| crystal | space group | system | method | result | measured |
|---|---|---|---|---|---|
| cubic copper titanium oxide (Cu$_{3}$Ti$_{3}$O$_{8}$) | P4$_{3}$32, No. 212 | (100) slab | DFT-r2SCAN | γ$_{surf}$ 0.67 J/m² | - |
| orthorhombic cesium tin selenide (Cs$_{2}$SnSe$_{3}$) | Pnma, No. 62 | - | DFT-r2SCAN | volume 38.9 Å³ per atom | Cs2SnSe3 (C2/m): volume = 41.20 Å³/atom (diffraction) |